Calculated properties

Formula & Space group & System & Method & Remark & Result & measured \\
\hline
rhombohedral AlB$_3$As$_4$ & R3m, #160 & - & HSE06 hybrid DFT & - & computed widest gap near the Fermi level 0.767 eV; computed gap between filled and empty levels 0.767 eV & - \\
tetragonal CuGaSiSe$_4$ & I$\bar{4}$, #82 & neutral silicon vacancy defect (Vac$_\text{Si}$), 35-atom cell, from the pure elements & vdW-DF-C09 & doubtful: it includes the strain energy of another functional's geometry & defect formation energy 2.70 eV & - \\
triclinic ordered Hg$_{0.2}$Zn$_{0.5}$Cd$_{0.3}$S$_{0.2}$Te$_{0.8}$ & P1, #1 & - & GAM & - & hole mass (harmonic mean over directions) 0.131 m_e; energy of mixing from HgZn4STe4 and HgCd4STe4 in the I-4 structure 3.403 meV/atom & - \\
monoclinic GeTe$_2$ & C2/c, #15 & (001) slab, 14.4 Å film & DFT (PBEsol) & - & computed smallest direct gap 0.330 eV & - \\
Nb3Te & Pm-3n & - & r2SCAN+rVV10 & - & density of states within about 0.4 eV of the Fermi level 0.474 states/eV per atom & - \\
rhombohedral GaScO$_3$ & R3c, #161 & - & WC & - & computed band gap 3.75 eV & - \\
RbCr5S8 & C2/m & - & DFT (PBEsol) & - & lattice constant a 17.73 Å; lattice constant b 3.450 Å; lattice constant c 8.572 Å; density 3.947 g/cm³; mean distance to the nearest neighbour 2.409 Å; β of the conventional cell 105.0 ° & a = 17.835, b = 3.452, c = 8.654 Å (diffraction, on the paper's own axes) \\
tetragonal Ru$_3$FeGa$_2$ & P4/mmm, #123 & cadmium-on-gallium substitution (Cd$_\text{Ga}$), 1 in 8 & r2SCAN+rVV10 & - & density of states within about 0.4 eV of the Fermi level 0.800 states/eV per atom; spin polarisation near the Fermi level -3.06 %; net spin moment of the cell 1.079 μB; largest spin moment on one atom 3.096 μB & - \\